{"compound": "AlIn3P2AsSb", "space_group": "No. 1", "method": "HSE06", "minimum optical phonon frequency ω_min at the Γ point (imaginary modes negative) [cm^-1]": 62.28}
{"compound": "Zr3TiP2Te4", "space_group": "Pm", "method": "sX-LDA", "electronic DOS in a window of about ±0.2 eV centered on the Fermi energy [states/eV per atom]": 0.328}
{"compound": "NiCoO2", "space_group": "No. 166", "system": "+3.6% biaxial strain in the (0001) plane, other dimensions held", "method": "HSE06", "minimum optical phonon frequency ω_min at the Γ point (imaginary modes negative) [cm^-1]": 199.2}
{"compound": "RbNaBr2", "space_group": "No. 129", "method": "HSE06", "density [g cm⁻³]": 2.949, "average nearest-neighbor distance [Å]": 2.948, "a-axis lattice constant [Å]": 5.385, "c [Å]": 10.42, "average distance from Na to its 5 nearest neighbors [Å]": 2.836}
{"compound": "Cd3STe2", "space_group": "No. 8", "method": "r2SCAN", "volume per atom [Å³/atom]": 31.8}
{"compound": "Na2La2SSe3", "space_group": "P3m1", "method": "SevenNet-0+D3(BJ) (machine-learned potential)", "formation energy [eV per atom]": -1.81}
{"compound": "CaAlF6", "space_group": "No. 225", "system": "+0.75% uniaxial strain along [111]", "method": "vdW-DF-cx", "volume per atom [Å³/atom]": 17.0}
{"compound": "KNa2BiBr6", "space_group": "No. 146", "method": "LDA", "volume per atom [Å³/atom]": 30.8}
{"compound": "1T-TiS2", "space_group": "P-3m1", "method": "LDA", "remark": "without LO-TO splitting", "highest optical phonon frequency at Γ [cm^-1]": 391}
{"compound": "rock salt SnS", "space_group": "No. 225", "observed": "volume 24.39 Å³/atom (diffraction)", "method": "r2SCAN", "volume per atom [Å³/atom]": 24.5}
{"compound": "Ca3Zn2Ga", "space_group": "No. 123", "system": "-0.5% biaxial strain in the (100) plane", "method": "HISS", "electronic DOS in a window of about ±0.2 eV centered on the Fermi energy [states/eV per atom]": 0.472}
{"compound": "BeHg4S3Te2", "space_group": "No. 160", "method": "SevenNet-l3i5 (machine-learned potential)", "formation energy [eV per atom]": -0.12}
{"compound": "ZnGeN2", "space_group": "R3m", "observed": "ZnGeN2 (Pna21): band gap 3.2 eV (powder, diffuse reflectance at room temperature)", "method": "SCAN0", "calculated energy band gap [eV]": 1.36}
{"compound": "SrCaPt2Ga", "space_group": "No. 44", "method": "HSE06", "remark": "without LO-TO splitting", "highest optical phonon frequency at Γ [cm^-1]": 212}
{"compound": "ZrRuNiMg", "space_group": "No. 216", "system": "on the lattice of ZrRuNiIn", "method": "PBEsol", "electronic DOS in a window of about ±0.2 eV centered on the Fermi energy [states/eV per atom]": 0.377, "⟨v_F⟩ [10⁵ m/s]": 3.331, "⟨ρλ⟩ (orientational average) [10⁻¹⁶ Ω m²]": 26.27}
{"compound": "AgNiGaAl", "space_group": "P4mm", "method": "SCAN", "volume per atom [Å³/atom]": 13.8}